{"compound": "MgHfZrPd", "space_group": "P4mm, No. 99", "method": "r2SCAN", "V/N [Å³ per atom]": 20}
{"compound": "ZrTiSe2S2", "space_group": "P2_1/m, No. 11", "system": "2 + 2 superlattice", "method": "r2SCAN+D3(BJ)", "V/N [Å³ per atom]": 22}
{"compound": "CsLuTe2", "space_group": "R-3m", "method": "r2SCAN", "V/N [Å³ per atom]": 38}
{"compound": "Zr2NbVC2N2", "space_group": "Pmm2, No. 25", "system": "1 + 1 superlattice", "method": "PBEsol", "V/N [Å³ per atom]": 11}
{"compound": "CoCuNiSi3", "space_group": "R3m", "method": "PET-OMat-S (machine-learned potential)", "V/N [Å³ per atom]": 13}
{"compound": "wolframite-type MnMoO4", "space_group": "P2/c", "method": "r2SCAN", "remark": "not the ground state", "V/N [Å³ per atom]": 11, "experimental value": "MnMoO4 (C2/m): volume = 14.23 Å³/atom (diffraction)"}
{"compound": "HfZrCdC", "space_group": "Amm2", "system": "1 + 1 superlattice", "method": "r2SCAN", "V/N [Å³ per atom]": 17}
{"compound": "Pd3Al", "space_group": "Pm-3m, No. 221", "method": "HSE06", "V/N [Å³ per atom]": 15}